Computed values

1. B16C9N13 (P-3): r2SCAN formation energy -0.89 eV/atom
2. triclinic RbK₂Li₃Cu₃(PO₄)₃ (P1): HSE06 formation energy -1.98 eV/atom
3. Ti47VGe47Si (Pm): r2SCAN formation energy -0.62 eV/atom
4. cubic Cs₆MgGe₈ (Pa3̄): r2SCAN formation energy -0.31 eV/atom
5. Ba3ZnTa2O9 (P-3m1): HSE06 formation energy -2.92 eV/atom
6. Ce2Ta2C3 (Cmmm): r2SCAN formation energy -0.44 eV/atom
7. hexagonal FeMoN₂ (P6₃mc): r2SCAN formation energy -0.40 eV/atom
8. orthorhombic Fe₂NiAl₃ (Pmmm): r2SCAN formation energy -0.36 eV/atom
9. tetragonal Lu₂CrO₆ (I4̄2m): r2SCAN formation energy -2.96 eV/atom
10. trigonal NaY₂BiS₂ (P3̄m1): r2SCAN formation energy -1.75 eV/atom
11. rhombohedral CaTaN₂ (R3̄m): r2SCAN+rVV10 formation energy -1.51 eV/atom [expt.: formation enthalpy = -643.7 kJ/mol (powder, high-temperature oxide melt drop solution calorimetry)]
12. trigonal Ta₃AuC₂ (P3̄m1): r2SCAN formation energy -0.58 eV/atom